Simulation summary

demicheleite-(Cl) (bismuth sulfide chloride) (Pnma), uniaxially strained by -4.5% along [010], zero transverse strain / HSE06@PBE / calculated smallest direct gap: 2.619 eV [measured: unstrained BiSCl (Pnma): band gap = 1.9 eV (powder)]
HfSi5N8 (I-4) / MS2 / calculated smallest direct gap: 3.820 eV
Sb2Se2Te (R-3m), +1% biaxial strain in the (0001) plane / PBE+D3(BJ) (remark: doubtful: the gap is so narrow that the bands may be crossed or inverted) / calculated smallest direct gap: 0.115 eV
tetragonal zirconium titanate (ZrTiO4) (I-4m2), biaxially strained by +1.6% in the (001) plane / GW (G₀W₀@PBE) / calculated smallest direct gap: 3.920 eV [measured: unstrained ZrTiO4 (alloy, Pbcn): band gap = 3.65 eV (diffuse reflectance at room temperature)]
monoclinic Mg3CdZn2O6 (Cm), biaxially strained by +2.4% in the (001) plane / HSE06@PBE / calculated smallest direct gap: 3.156 eV
orthorhombic In6P5As (C222) / HSE06@PBE / calculated smallest direct gap: 1.044 eV
4H-silicon carbide, biaxially strained by +1.6% in the (0001) plane / GGA-PBE / calculated smallest direct gap: 3.331 eV [measured: unstrained SiC (3C, F-43m): smallest direct gap = 6.0 eV (298 K)]
MgSiN2 (R-3m) / DFT-LDA / calculated smallest direct gap: 5.298 eV [measured: MgSiN2 (Pna21): smallest direct gap = 6.35 eV (film, optical transmittance)]
tetragonal Al3PAs2 (I-4m2) / HSE06@PBE / calculated smallest direct gap: 2.517 eV
trigonal CdZn2S3 (P3m1), biaxially strained by +1.6% in the (0001) plane / GGA-PBE / calculated smallest direct gap: 1.518 eV
orthorhombic tantala (Ta2O5) (Pmmn), biaxially strained by +2.25% in the (001) plane / HSE06 hybrid DFT / calculated smallest direct gap: 4.215 eV [measured: unstrained Ta2O5 (Amm2): band gap = 4.0 eV (powder, diffuse reflectance)]
SnSiO4 (I41md), on the lattice of SnGeO4 / HSE06@PBE / calculated smallest direct gap: 2.933 eV
InGa2AlO6 (R3) / GW (G₀W₀@PBE) / calculated smallest direct gap: 4.658 eV
trigonal Sc2Ge2Te5 (P-3m1), biaxially strained by -0.8% in the (0001) plane / HSE06 hybrid DFT / calculated smallest direct gap: 1.066 eV
tetragonal hydrogen chloride (HCl) (I4mm), at a pressure of 4 GPa / r2SCAN+D3(BJ) / calculated smallest direct gap: 6.069 eV
hexagonal TiMo3S8 (P-6m2) / GFN1-xTB (tight binding) (remark: doubtful: it relaxed to a cell whose proportions differ from the given one's by over 8%) / calculated smallest direct gap: 0.573 eV
β-Ga2O3 (C2/m), +1.5% biaxial strain in the (010) plane / HSE06@PBE / calculated smallest direct gap: 3.872 eV [measured: unstrained Ga2O3 (β, C2/m): smallest direct gap = 4.9 eV (ARPES)]
trigonal InAl3P2As2 (P3m1) / HSE06 hybrid DFT / calculated smallest direct gap: 1.734 eV
orthorhombic SnGeSe2 (Pmc2_1), uniaxial strain ∥ [100]: -3% / HSE06@PBE / calculated smallest direct gap: 1.594 eV
rhombohedral zinc dichloride (ZnCl2) (R-3m), at a pressure of 1 GPa / PBE+D3(BJ) / calculated smallest direct gap: 4.343 eV
tin monoselenide (SnSe), free-standing 2D crystal, +4.5% in-plane biaxial strain / r2SCAN meta-GGA (remark: doubtful: it relaxed to a cell whose proportions differ from the given one's by over 8%) / calculated smallest direct gap: 1.787 eV
elpasolite Cs2NaInF6 / GW (G₀W₀@PBE) / calculated smallest direct gap: 8.750 eV
orthorhombic aluminum oxide (Al2O3) (Pna2_1) / HSE06 hybrid DFT / calculated smallest direct gap: 7.005 eV [measured: Al2O3 (α (sapphire), R-3c): band gap = 8.8 eV]
baddeleyite-type titania / GGA-PBEsol / calculated smallest direct gap: 2.309 eV [measured: TiO2 (anatase, I41/amd): smallest direct gap = 3.98 eV (experiment quoted from earlier work)]
InAl2AsSb2 (Cm) / GW (G₀W₀@PBE) / calculated smallest direct gap: 1.172 eV
Cd2SeTe (P3m1) / r2SCAN+rVV10 / calculated smallest direct gap: 0.608 eV
gallium(II) telluride (GaTe), free-standing 2D crystal, ΔL/L0 = +4% along the in-plane direction orthogonal to a shortest lattice vector, other dimensions clamped / HSE06@PBE / calculated smallest direct gap: 2.277 eV
monoclinic BiSbAs2O8 (Pm), uniaxial strain ∥ [001]: +1% / GGA-PBE / calculated smallest direct gap: 3.079 eV
reidite (zirconium orthosilicate) (I4_1/a), (100) in-plane biaxial strain of +2%, no out-of-plane cell relaxation / PBE0@PBE / calculated smallest direct gap: 7.123 eV
bismuth telluride chloride (BiTeCl), free-standing 2D crystal, uniaxial strain of +1.6% parallel to the shortest primitive vector / GGA-PBE / calculated smallest direct gap: 1.787 eV
orthorhombic Mo3WS8 (Imm2), uniaxially strained by +1.5% along [100], zero transverse strain / DFT-LDA / calculated smallest direct gap: 1.459 eV
monoclinic Mg2CdZnO4 (Cm) / r2SCANh / calculated smallest direct gap: 2.636 eV